Calculated properties

Crystal & Space group & System & observed & Theory & Result \\
\hline
Ba$_{4}$Ta$_{2}$O$_{9}$ & P$\bar{3}$m1, trigonal & - & - & GGA-PBEsol & ρ$_{calc}$ 7.05 g/cm^3 \\
LuPO$_{4}$ & P4/nbm, tetragonal & - & - & r²SCAN & net spin moment 0.00 μB per atom \\
KCrCl$_{3}$ & Pnma, orthorhombic & - & - & r²SCAN & V/N 24.3 Å³/atom \\
Ca$_{2}$CuO$_{2}$Br$_{2}$ & I4/mmm, tetragonal & - & - & GGA-PBE & ρ$_{calc}$ 3.80 g/cm^3; formation energy ΔE$_{cp}$ relative to the most competing phases 0 meV atom⁻¹; cohesive energy 4.24 eV atom⁻¹; DOS at the Fermi level 0.12 per eV per atom \\
AuIrTeBr$_{2}$ & C2/m, monoclinic & - & - & r2SCAN+rVV10 & net spin moment 0.00 μB per atom \\
LiBeBN$_{2}$ & P4$_{2}$/m, tetragonal & - & - & GGA-PBE & net spin moment 0.00 μB per atom \\
Sc$_{2}$Ta$_{3}$C$_{5}$ & R$\bar{3}$m, rhombohedral & - & - & GGA-PBE & V/N 11.6 Å³/atom \\
zircon-type NbBO$_{4}$ & - & - & - & HSE & net spin moment 0.00 μB per atom \\
Ba$_{2}$Ca$_{2}$P$_{2}$O & I4/mmm, tetragonal & - & - & r2SCAN+rVV10 & E$_{f}$ -1.94 eV atom⁻¹ \\
GaSCl & Pmn2$_{1}$, orthorhombic & - & - & GGA-PBE & ρ$_{calc}$ 2.53 g/cm^3; cohesive energy 3.28 eV atom⁻¹ \\
Sc$_{2}$Hf$_{2}$Os$_{2}$Cu & I4mm, tetragonal & - & - & r²SCAN & E$_{f}$ -0.46 eV atom⁻¹ \\
AgAuP2O6 & C2 & - & - & GGA-PBE & E$_{f}$ -1.46 eV atom⁻¹ \\
ordered Mg$_{0.5}$Cd$_{0.5}$ & Pmmn, orthorhombic & nonmagnetic calculation & CdMg (Pmma): formation enthalpy = -16.7 kJ/mol (298 K) & r²SCAN & E$_{f}$ -0.06 eV atom⁻¹ \\
LaAuSb & P6$_{3}$/mmc, hexagonal & - & - & r²SCAN & occupied Au d-band center -5.16 eV \\
K$_{8}$Fe$_{3}$S$_{8}$ & C2, monoclinic & - & - & r²SCAN & E$_{f}$ -1.17 eV atom⁻¹ \\
Be$_{3}$B$_{11}$C$_{2}$ & Cm, monoclinic & - & - & r²SCAN & E$_{f}$ -0.10 eV atom⁻¹ \\
Ti$_{4}$N$_{5}$ & P$\bar{1}$, triclinic & - & - & r²SCAN & calculated energy band gap 0.00 eV \\
MnF4 & I-42m & - & - & r2SCAN+U & net spin moment 0.00 μB per atom \\
ZnTe & P$\bar{4}$3n, cubic & - & ZnTe (F-43m): density = 5.6 g/cm³, cohesive energy = 109 kcal/mol, or 2.36 eV per atom & GGA-PBE & ρ$_{calc}$ 5.90 g/cm^3; formation energy ΔE$_{cp}$ relative to the most competing phases 312 meV atom⁻¹; cohesive energy 1.92 eV atom⁻¹; DOS at the Fermi level 0.53 per eV per atom \\
Tl$_{2}$Hg$_{3}$S$_{4}$ & C2/c, monoclinic & - & optical gap = 2.05 eV (at an unstated temperature) & HSE & calculated energy band gap 2.45 eV \\
MgNi & P4/mmm, tetragonal & - & - & GGA-PBE & E$_{f}$ -0.14 eV atom⁻¹ \\
ScWO4 & C2/m & - & - & r2SCANh & calculated energy band gap 1.77 eV \\
YbGa & Pm$\bar{3}$m, cubic & - & - & r²SCAN & ρ$_{calc}$ 8.93 g/cm^3; formation energy ΔE$_{cp}$ relative to the most competing phases 10 meV atom⁻¹; cohesive energy 3.04 eV atom⁻¹; DOS at the Fermi level 0.82 per eV per atom \\
NiMn$_{2}$O$_{6}$ & Pnnm, orthorhombic & element: Li & - & r2SCAN+U & mean binding energy of lithium atoms occupying interstitial voids 3.96 eV atom⁻¹; mean lithium intercalation potential 3.96 V; ΔV/V$_{0}$ on Li insertion 15.0 %; incorporated Li content x (atoms/f.u.) 2; E$_{hull}$ of the Li-filled phase (that phase excluded from the hull) 52 meV atom⁻¹ \\
HfMnP & P$\bar{6}$2m, hexagonal & - & - & GGA-PBEsol & ρ$_{calc}$ 10.79 g/cm^3; DOS at the Fermi level 0.52 per eV per atom \\
NbCrAs & Pnma, orthorhombic & - & - & GGA-PBE & ρ$_{calc}$ 8.11 g/cm^3; formation energy ΔE$_{cp}$ relative to the most competing phases 101 meV atom⁻¹; cohesive energy 5.05 eV atom⁻¹; DOS at the Fermi level 0.72 per eV per atom \\
InAlCl4 & Pnma & - & volume = 29.78 Å³/atom (298 K, diffraction) & r2SCAN+rVV10 & V/N 28.2 Å³/atom \\
Nb$_{2}$CP MAX phase & - & - & - & r²SCAN & E$_{f}$ -0.89 eV atom⁻¹ \\
Zn(OH)2 & Pmn21 & - & Zn(OH)2 (β): formation enthalpy = -641.9 kJ/mol (298 K) & r2SCAN+rVV10 & E$_{f}$ -1.27 eV atom⁻¹ \\
SrCu$_{3}$Mn$_{4}$O$_{12}$ & Im$\bar{3}$, cubic & - & - & derived from a Pourbaix diagram (r2SCAN, with tabulated energies of ions and oxides) & worst-case Pourbaix instability ΔG$_{pbx}$ normalised per manganese atom (pH = 14, E = 0.6 to 1.5 V) 0.71 eV \\
KAlBr$_{4}$ & Pnna, orthorhombic & - & - & r2SCAN+rVV10 & calculated E$_{g}$ (direct) 4.81 eV \\
Li2Ni3RhO8 & C2/m & - & - & r2SCAN+U & E$_{f}$ -1.26 eV atom⁻¹ \\